Calculated properties

revPBE+D3 run on C15 GdFe₂ (space group Fd3̄m, No. 227) finished: spin moment at the Gd site = 7.26 μ_B, spin moment at the Fe site = 1.89 μ_B
r2SCAN0 run on Na2CdSnS4 (space group C2) finished: volume = 26.4 Å3/atom
rVV10 run on Nd2Te3 (space group Pnma) finished: a = 12.472 Å, b-axis length = 4.468 Å, c lattice constant = 12.144 Å; vs experiment: a = 12.186, b = 4.387, c = 11.869 Å (153 K, diffraction, on the paper's own axes)
revPBE run on antifluorite lithium selenide finished: volume = 18.7 Å3/atom; vs experiment: volume = 18.05 Å³/atom (diffraction)
r2SCAN+rVV10 run on perovskite potassium nickel trifluoride (remark: in its own antiferromagnetic order) finished: net magnetic moment μ = 0.00 μB per atom
MS2 run on Ca10Ge16B6O51 (space group Pba2) finished: a = 15.103 Å, b-axis length = 26.356 Å, c lattice constant = 4.729 Å
r2SCAN run on TiBr4 (space group Pa-3) finished: enthalpy of formation = -1.38 eV/atom; vs experiment: formation enthalpy = -616.7 kJ/mol (298 K)
B3LYP run on Ba₂GdInSe₅ (space group Cmc2₁, No. 36) (remark: in its own antiferromagnetic order) finished: net magnetic moment μ = 0.00 μB per atom
optB86b-vdW run on Be₃Mn₄Si₃O₁₂S (space group P4̄3n, No. 218) finished: a = 8.263 Å; vs experiment: a = 8.236 Å (diffraction)
SCAN run on bytízite (Cu₃SbSe₃) finished: volume = 20.5 Å3/atom; vs experiment: volume = 20.70 Å³/atom (diffraction)
RPBE run on alpha-nickel(II) sulfide (space group P6₃/mmc, No. 194) finished: a = 3.494 Å, c lattice constant = 5.307 Å; vs experiment: a = 9.616 Å (hexagonal)
r2SCAN run on ureyite (NaCrSi₂O₆) finished: shear modulus of a randomly oriented polycrystal = 80.3 GPa, tensile modulus (isotropic) = 201 GPa, ν_iso = 0.249, elastic stiffness c11 = 232 GPa, elastic stiffness c12 = 93.6 GPa, elastic stiffness c13 = 60.2 GPa
LDA run on rocksalt hafnium nitride (space group Fm3̄m, No. 225) finished: shear modulus of a randomly oriented polycrystal = 174 GPa, tensile modulus (isotropic) = 439 GPa, ν_iso = 0.259, elastic stiffness c11 = 677 GPa, elastic stiffness c12 = 117 GPa, elastic stiffness c13 = 117 GPa; vs experiment: shear modulus = 202 GPa (cubic), Young's modulus = 498 GPa (rock salt, orientation average from single-crystal elastic constants), Poisson's ratio = 0.25 (cubic), C11 = 679 GPa (295 K, neutron scattering), C12 = 119 GPa (rock salt)
RPBE run on NaCl-type lithium bromide (remark: without LO-TO splitting) finished: highest-frequency Γ mode without LO–TO splitting = 105 cm-1; vs experiment: LiBr (Fm-3m): highest zone-centre phonon = 171 cm⁻¹ (film, 295 K, far-infrared transmission minimum)
r2SCAN+rVV10 run on LaAu₂Ge₂ (space group I4/mmm, No. 139) finished: enthalpy of formation = -0.65 eV/atom
PBE+U run on hetaerolite (zinc manganite) (remark: without LO-TO splitting) finished: highest-frequency Γ mode without LO–TO splitting = 623 cm-1; vs experiment: highest zone-centre phonon = 679 cm⁻¹ (tetragonal spinel, ceramic, 300 K, micro-Raman scattering)